Formula  Symmetry  System  Functional  Result  experiment
LaNi2Ir3  Amm2  (011) surface, no spin  r²SCAN  E_surf 1.97 J m⁻²  -
Ag4Au4In  C2/m  -  r²SCAN  K0 119 GPa  -
VFe3Co4  Im-3m  -  r²SCAN  total magnetic moment per atom 2.03 μB per atom  -
rhombohedral NiGaSn  R-3m  (01-12) surface plane, nonmagnetic calculation  r²SCAN  electron work function 4.55 eV  -
trigonal TlGeAsO6  P321  -  r²SCAN+rVV10  theoretical band gap Eg 1.22 eV  -
orthorhombic Nb2O5  Pnma  compare: structure  RPBE against the same structure relaxed again  relative energy ΔE_RPBE with respect to the trial's reported lower-energy structure -24 meV atom⁻¹  -
tetragonal TlIn3P4  I-42m  (110) surface plane  r²SCAN+rVV10  E_surf 0.79 J m⁻²  -
monoclinic BiO2  P21/c  -  r²SCAN  crystallographic density Dx 9.00 g/cm³; ΔE vs. competing phases 17 meV atom⁻¹; cohesive energy per atom 3.74 eV atom⁻¹  -
chalcopyrite GaSb0.5As0.5  -  -  G0W0 from r²SCAN (with r²SCAN's spin-orbit coupling added)  theoretical direct QP gap (G₀W₀+SOC) 0.93 eV; theoretical energy difference between the lowest direct and fundamental quasiparticle gaps (G₀W₀ including spin–orbit coupling) 0.00 eV  -
triclinic Tl2WO4  P-1  (001) surface plane  r²SCAN+rVV10  E_surf 0.26 J m⁻²  -
tetragonal Th10Pt8Sn5  I4/mcm  interstitial hydrogen atom  r²SCAN  single-atom hydrogen binding energy in the host 0.91 eV; change in cell volume induced by one extra hydrogen atom -0.1 Å³; ΔM_tot of the cell on adding one H atom 0.00 Bohr magnetons  -
monoclinic Os2Ga5Si  C2/m  nonmagnetic calculation  r²SCAN  crystallographic density Dx 8.87 g/cm³; cohesive energy per atom 4.38 eV atom⁻¹; DOS at EF 0.476 per eV per atom  -
tetragonal LiAlSnSiN4  I-4  -  r²SCAN  G 102 GPa; Young's modulus 254 GPa  -
rhombohedral Sr4PtO6  R-3c  -  r²SCAN  crystallographic density Dx 6.52 g/cm³; ΔE vs. competing phases -83 meV atom⁻¹; cohesive energy per atom 5.21 eV atom⁻¹  -
tetragonal HfTa2Ga4  I4/mmm  -  r²SCAN  crystallographic density Dx 11.60 g/cm³; ΔE vs. competing phases 46 meV atom⁻¹; cohesive energy per atom 5.15 eV atom⁻¹; DOS at EF 0.22 per eV per atom  -
monoclinic Si4B2O11  C2/m  scheme: MBD-FI, parts: layers  HSE06+TS (on r²SCAN+rVV10's structures)  HSE06 exfoliation energy E_exf with TS dispersion correction 7.7 meV/Å^2  -
trigonal ordered K0.75Na0.25CuSe  P-3m1  -  optB86b-vdW  crystallographic density Dx 4.29 g/cm³; ΔE vs. competing phases 23 meV atom⁻¹  -
tetragonal HfNbO4  I41md  -  r²SCAN  theoretical band gap Eg 0.37 eV  -
tetragonal Ni6AuGe  P4/mmm  -  r²SCAN  largest atom-resolved magnetic moment 0.64 Bohr magnetons; saturation magnetic polarisation Js 0.33 T; magnitude of the spin polarization at the Fermi level 65 %; magnetic energy difference ΔE = E_other − EFM (lowest-energy other order) 22 meV per magnetic atom  -
Sr5CuO3(O2)3  P2/m  -  r²SCAN+U+rVV10  crystallographic density Dx 5.04 g/cm³; ΔE vs. competing phases 40 meV atom⁻¹  -
trigonal Be11SnSe12  P-31m  -  HSE  enthalpy of formation -0.31 eV atom⁻¹  -
Fe6CoGe  R-3m  (11-20) surface  r²SCAN  E_surf 2.17 J m⁻²  -
cubic CdSc2S4  Fd-3m  (311) surface plane  r²SCAN+rVV10  E_surf 0.88 J m⁻²  -
cubic K2HgSe  Fm-3m  neutral selenium monovacancy, Se-rich growth conditions  r²SCAN+rVV10  formation enthalpy 3.86 eV  -
trigonal BaZn3S4  P3121  (01-11) surface plane  r²SCAN+rVV10  E_surf 0.75 J m⁻²  -
triclinic CuMg30GaTi8N32  P1  -  r²SCANh  enthalpy of formation -1.14 eV atom⁻¹  -
orthorhombic LaI2Cl  Cmcm  (010) surface plane  r²SCAN+rVV10  ionisation energy 6.72 eV  -
CuBe3AlO5  P63mc  -  r²SCAN  K0 209 GPa  -
triclinic Mg31Ti8SnN32  P1  -  r²SCANh  theoretical Eg (with SOC) 1.87 eV; crystallographic density Dx 3.31 g/cm³; ΔE vs. competing phases 63 meV atom⁻¹  -
orthorhombic CsGeOF  Pna21  gallium substituting for germanium  the study of a defect (r²SCAN, against HSE06's band edges)  dopant defect formation energy with EF at the centre of the gap 1.84 eV  -
tetragonal Na  P42/mnm  (301) surface plane  r²SCAN  E_surf 0.24 J m⁻²  Na (Im-3m): mean surface energy = 0.234 J/m² (estimated from the liquid's surface energy at the melting point)
hexagonal BeTe  P63mc  -  HSE06 with spin-orbit coupling  difference between the direct and fundamental band gaps (HSE06+SOC) 0.84 eV; HSE06 band gap reduction due to spin-orbit coupling 0.32 eV  -